Calculated properties

We ran DFT-PBEsol on ZrCuGe₂ (No. 129) and found that its lowest optical phonon at the zone centre (negative if imaginary) is 98.63 cm⁻¹.
When Ti2PtAl3 (P3m1) is calculated with DFT-PBEsol, the volume is 16.0 Å³/atom.
We ran DFT (LDA) on wurtzite indium antimonide (No. 186) (remark: without LO-TO splitting) and found that its top optical phonon is 181 cm-1. Experimentally, InSb (zincblende, F-43m) has a highest zone-centre phonon of 179.6 cm⁻¹ (300 K, polarized micro-Raman).
We ran SevenNet-l3i5 (machine-learned potential) on VNb₃CN₃ (No. 156) and found that its shear modulus (Hill average) is 143.1 GPa, its Young's modulus (Hill average) is 374.6 GPa, its elastic constant C11 is 528.3 GPa, its elastic constant C12 is 252.0 GPa, its elastic constant C13 is 157.0 GPa and its elastic constant C33 is 770.1 GPa.
When ScTlTe₂ (No. 166) is calculated with DFT-HSE06, the theoretical band gap is 0.65 eV.
We ran DFT-HSE06 on Ga₂Se₂Te (No. 109) (-1.5% biaxial strain in the (110) plane) and found that its lattice constant a is 7.345 Å, its lattice constant c is 10.74 Å, its density is 4.874 g/cm³, its mean distance to the nearest neighbour is 2.450 Å, its shortest distance from Se to its first shell of neighbours is 2.420 Å and its longest distance from Se to its first shell of neighbours is 2.476 Å. Experiment gives unstrained Ga2Se2Te (I41md) a = 7.261, c = 10.72 Å (diffraction).
When Cu₂ZrP₂ (No. 164) (+3% uniaxial strain along [0001]) is calculated with DFT (LDA), the theoretical band gap is 0.00 eV.
When β-platinum dioxide (-3% uniaxial strain along [001]) is calculated with DFT-HSE06, the theoretical smallest direct gap is 2.128 eV, the energy relative to the unstrained cell is 13.65 meV/atom and the uniaxial stress, positive in tension is -13.14 GPa.
When Al₂Ga₂P₂AsSb (No. 25) is calculated with DFT-r2SCAN, the lattice constant a is 4.018 Å, the lattice constant b is 8.047 Å, the lattice constant c is 5.687 Å, the density is 4.082 g/cm³ and the mean distance to the nearest neighbour is 2.433 Å.
We ran SOGGA on MgAg2SnS4 (P-42m) and found that its elastic Debye temperature is 217.1 K.
We ran DFT-r2SCAN on ScGe₂ (scandium digermanide) (No. 63) (+3.6% uniaxial strain along [001]) and found that its theoretical band gap is 0.00 eV. When unstrained ScGe2 (Cmcm) is measured, the band gap is 0 eV (a metal, no gap).
When In₃GaSe₃S (No. 8) (+1% uniaxial strain along [001]) is calculated with HSE06+D3(BJ), the theoretical smallest direct gap is 1.278 eV, the energy relative to the unstrained cell is 0.582 meV/atom and the uniaxial stress, positive in tension is 0.708 GPa.
We ran DFT-r2SCAN on cubic silicon nitride (+2.4% uniaxial strain along [001]) and found that its lowest optical phonon at the zone centre (negative if imaginary) is 303.7 cm⁻¹, its mean lattice thermal conductivity at 300 K is 100.4 W/(m K), its lattice thermal conductivity across the c axis at 300 K is 103.3 W/(m K), its lattice thermal conductivity along the c axis at 300 K is 94.55 W/(m K) and its mean lattice thermal conductivity at 300 K with a single isotope of each element is 102.9 W/(m K). In experiments on unstrained Si3N4 (P63/m), the thermal conductivity is 69 W/(m K) (in the basal plane, 300 K). In experiments on unstrained Si3N4 (phase not stated), the thermal conductivity is 30 W/(m K) (bulk material). In experiments on unstrained Si3N4 (β, P63/m), the thermal conductivity is 180 W/(m K) (along c, from thermal diffusivity).
We ran PET-OMAD-S (machine-learned potential) on HfZrO₄ (HZO) (No. 31) (-1.5% uniaxial strain along [100]) and found that its energy relative to the unstrained cell is 1.918 meV/atom and its uniaxial stress, positive in tension is -4.241 GPa.
When VW₃N₄ (No. 38) is calculated with DFT (LDA), the density of states within about 0.2 eV of the Fermi level is 0.495 states/eV per atom.
We ran DFT-PBEsol on Mg₂SiGeAs₄ (No. 82) (remark: doubtful) and found that its static permittivity is 13.5.
When CdSrICl₃ (No. 160) is calculated with DFT-HSE06, the theoretical smallest direct gap is 2.797 eV.
When YNi₂Ge₂ (No. 69) is calculated with DFT-r2SCAN, the density of states within about 0.4 eV of the Fermi level is 0.661 states/eV per atom and the highest zone-centre vibration of the computed cell is 260.0 cm⁻¹.
We ran PET-OMAD-S (machine-learned potential) on AgAu₅In (No. 8) and found that its bulk modulus is 135 GPa.
We ran HLE16 on Y₄C₃ (No. 220) and found that its hole mass (harmonic mean over directions) is 0.252 m_e.
We ran rVV10 on CdHgZnSe₃ (No. 8) (remark: doubtful: it includes the strain energy of another functional's geometry) and found that its energy of formation is -0.41 eV/atom.
When Ni2Au (I4/mmm) is calculated with EAM (force field), the elastic constant C44 is 78.75 GPa, the Poisson's ratio (Hill average) is 0.405, the longitudinal speed of sound in a polycrystal is 3.540 km/s, the transverse speed of sound in a polycrystal is 1.412 km/s and the elastic Debye temperature is 202.4 K.
When PtSi (platinum silicide) (No. 12) is calculated with CHGNet 0.3.0 (machine-learned potential) (remark: doubtful: it relaxed to a cell whose proportions differ from the given one's by over 8%), the volume is 16.5 Å³/atom. When PtSi (Pnma) is measured, the volume is 14.95 Å³/atom (diffraction).
We ran DD-RSH-CAM on chalcopyrite zinc silicon nitride (at 3 GPa) and found that its theoretical band gap is 5.36 eV.